First-principles data

We ran r2SCAN+rVV10 on a BaCo2Ga5(100) slab (space group No. 71) (10.1 Å film) and found that its surface energy is 1.34 J/m2.
We ran r2SCAN on ordered Zr0.5Ti0.5Ge0.5Si1.5 (space group No. 5) and found that its lattice constant a is 5.004 Å, its lattice constant b is 8.582 Å, its lattice constant c is 5.063 Å, its density is 5.191 g/cm³, its mean distance to the nearest neighbour is 2.616 Å and its β of the conventional cell is 119.4 °.
When Pt_Y^{0} in YPt2Zn (space group No. 123) (32-atom cell, from the pure elements) is calculated with PBEsol, the defect formation energy is 2.41 eV.
We ran PBEsol on BaNd2CoO5 (space group Immm) and found that its lattice constant a is 3.710 Å, its lattice constant b is 5.858 Å, its lattice constant c is 11.57 Å, its density is 7.460 g/cm³, its mean distance to the nearest neighbour is 2.223 Å and its shortest distance between two atoms is 1.855 Å. Measurements on it find a = 3.808, b = 5.956, c = 11.8 Å (diffraction, on the paper's own axes).
When Ga_Fe^{0} (site 2 of 2) in MnFe6Ga (space group No. 187) (24-atom cell) is calculated with MGGAC, the density of states within about 0.4 eV of the Fermi level is 0.617 states/eV per atom, the spin polarisation near the Fermi level is -51.01 %, the net spin moment of the cell is 58.53 μB and the largest spin moment on one atom is 3.850 μB.
We ran PBEsol on a CaScSe2(110) slab (space group No. 123) (5.6 Å film) and found that its density of states within about 0.2 eV of the Fermi level is 0.495 states/eV per atom.
We ran HSE06 on an ordered InP0.2As0.8(100) slab (space group No. 139) (6.0 Å film) and found that its calculated band gap is 0.00 eV.
We ran r2SCAN on Sc13Cu11B2O26 (space group P1) (close pair) and found that its shortest distance between the two B atoms is 3.831 Å.
When a neutral Se vacancy (4-fold site) in Ti4MnSe8 (space group I-4m2) (26-atom cell) is calculated with PBEsol, the mean outward shift of the defect site's first shell of neighbours is 0.766 Å and the largest shift of a host atom is 2.019 Å.
We ran LDA on Fe_Co in Ta2Co (space group No. 140) (1 in 8) (remark: doubtful: it includes the strain energy of another functional's geometry) and found that its substitution energy is 0.33 eV.
We ran HSE06 on a Mg3IrCu2(10-10) slab (space group No. 164) (3.8 Å film) and found that its calculated band gap is 0.00 eV.
We ran r2SCAN+rVV10 on Fe substituting for Al (site 2 of 2) in In3AlAs4 (space group Cm) (1 in 6) and found that its calculated widest gap near the Fermi level is 0.368 eV and its calculated gap between filled and empty levels is 0.368 eV.